| compound | space group | system | measured | functional | volume [Å^3/atom] |
|---|---|---|---|---|---|
| hexagonal Na3Sb | P63/mmc | at 4 GPa | Na3Sb (P63/mmc) at ambient pressure: volume 29.48 Å³/atom (diffraction) | HSE | 25.2 |
| tetragonal Ga₃PSb₂ | I4̄m2, No. 119 | at p = 1.5 GPa | - | rMS-RPBEl | 25.6 |
| chalcopyrite lithium indium diselenide | - | - | - | HSE | 26.3 |
| trigonal CrAu₂O₂ | P3̄m1, No. 164 | +0.5% equibiaxial strain in (0001) | - | r2SCAN+rVV10 | 13.0 |
| chalcopyrite zinc germanium arsenide | I4̄2d, No. 122 | +3.6% equibiaxial strain in (001) | unstrained ZnGeAs2 (I-42d): volume 22.40 Å³/atom (diffraction) | Hartree-Fock | 25.0 |
| pseudocubic Si3P4 | P-43m | -1.5% biaxial strain in the (110) plane | - | vdW-DF | 19.5 |
| monoclinic Mg₂Pb₄S₃Se₃ | C2/m, No. 12 | - | - | GGA-PBEsol | 24.5 |
| orthorhombic Pb₃Ge₅ | Amm2, No. 38 | +1.5% equibiaxial strain in (010) | - | r²SCAN | 30.0 |
| tetragonal Ni₂PtPdGeSi | P4mm, No. 99 | -0.8% [110] uniaxial strain | - | MACE-MPA-0 (machine-learned potential) | 13.3 |
| triclinic Mo₂O₂IBr₃ | P1, No. 1 | - | - | r2SCAN+rVV10 | 23.2 |
| Be2Zn3S4Se | I-4m2 | - | - | r²SCAN | 18.0 |
| tetragonal AgCsPo | P4/nmm, No. 129 | +2% equibiaxial strain in (001) | - | GGA-PBEsol | 37.1 |
| TiW3S5Te3 | P3m1 | - | - | HSE06+D3(BJ) | 19.2 |
| rhombohedral ZnPt₃CaSr | R3m, No. 160 | - | - | r²SCAN | 19.1 |
| PdCd | Pm-3m | - | PdCd (P4/mmm): volume 16.64 Å³/atom (diffraction) | LAK | 18.7 |
| tetragonal InAlIr₆V₄ | I4/mmm, No. 139 | - | - | r²SCAN | 14.2 |
| In2Ga2AsP2Sb | P2 | at 1.5 GPa | - | PBEsol+D3 | 24.8 |
| tetragonal Fe₂SrC₂ | I4/mmm, No. 139 | - | - | r²SCAN | 12.7 |
| tetragonal PbCs₂Cl₂At₂ | I4/mmm, No. 139 | -2% [110] uniaxial strain | - | LDA | 40.7 |
| trigonal Zn₂STe | P3m1, No. 156 | +1% [112̄0] uniaxial strain | - | r²SCAN | 24.1 |
| trigonal thallium(I) selenide (Tl₂Se) | P3̄m1, No. 164 | - | - | vdW-DF-cx | 32.2 |
| tetragonal In₂LiAgSe₄ | I4̄, No. 82 | - | - | MACE-MPA-0 (machine-learned potential) | 28.0 |
| monoclinic AlTlPAs | Cc, No. 9 | - | - | SOGGA11-X | 25.0 |
| orthorhombic Mg₄STe₃ | Pmn2₁, No. 31 | - | - | TPSS | 31.1 |